We ran HSE06@PBE on a two-dimensional structure of Bi2 Se2 Te1 (double layer, interlayer rotation 180°, Se–Se eclipsed across the interface) and found that its calculated band gap Eg is 1.48 eV.
When ordered Ta0.5Nb0.5O2F (Pmmm) (SL with (m, n) = (3, 3)) is calculated with SevenNet-l3i5 (machine-learned potential), the formation energy per atom is -2.77 eV atom⁻¹.
When ordered Si0.5Ge0.5O2 (F-43m) is calculated with GGA-PBEsol (remark: doubtful), the hole effective mass (harmonic mean over directions) is 1.691 m_e.
When bcc Cr is calculated with revPBE, the DOS near EF (about ±0.4 eV) is 0.722 states/eV per atom, the orientationally averaged unscreened plasma frequency is 7.276 eV and the ⟨ρλ⟩ (orientational average) is 5.813 10⁻¹⁶ Ω m².
We ran PET-OMat-S (machine-learned potential) on B2 C1 Hf2 Zr1 (P3m1) and found that its mean atomic volume is 13.7 Å3/atom.
We ran MACE-MPA-0 (machine-learned potential) on Al1 Ge1 Ni2 (P4/mmm) (remark: doubtful: it relaxed to a cell whose proportions differ from the given one's by over 8%) and found that its c44 is 52.44 GPa and its highest Γ-point phonon frequency of the simulation cell is 291.7 cm-1.
When S1 Sc1 Se1 Tl1 (P2/m) (SL with (m, n) = (1, 1)) is calculated with PET-OMat-S (machine-learned potential), the formation energy per atom is -1.31 eV atom⁻¹.
When Mg6 S1 Se5 (Cm) is calculated with GGA-PBE, the electron effective mass m* is 0.20 m_e.
We ran GGA-PBE on ordered Sn0.25Ge0.25Si0.5O2 (Pm) (SL with (m, n) = (2, 2)) and found that its electron effective mass m* is 0.33 m_e.
When Ge3 Pb1 Si2 (Imm2) is calculated with GGA-PBEsol, the mean atomic volume is 24.2 Å3/atom.
When a two-dimensional structure of Cd1 Se1 Si1 Te2 (double layer, interlayer rotation 180°, Te at the Si top site) is calculated with DFT-LDA (remark: doubtful), the electron work function is 4.85 eV.
As measured, Co3 V1 (P6/mmm) has a volume of 11.21 Å³/atom (diffraction). When Co3 V1 (I4/mmm) is calculated with MACE-MPA-0 (machine-learned potential), the mean atomic volume is 11.1 Å3/atom.
We ran GGA-PBEsol on Mo2 Si4 Ti1 V1 (Pmm2) and found that its mean atomic volume is 14.1 Å3/atom.
We ran PBE+D3(BJ) on a two-dimensional structure of S2 W1 (double layer, interlayer rotation 180°, S–S eclipsed across the interface) and found that its bilayer E_bind per unit area is 0.366 J m⁻².
We ran SCAN on Zr4H7O (P-43m) (remark: doubtful) and found that its DOS near EF (about ±0.4 eV) is 0.287 states/eV per atom.
When As1 In3 P1 Sb1 (Imm2) is calculated with GGA-PBEsol, the mean atomic volume is 29.2 Å3/atom.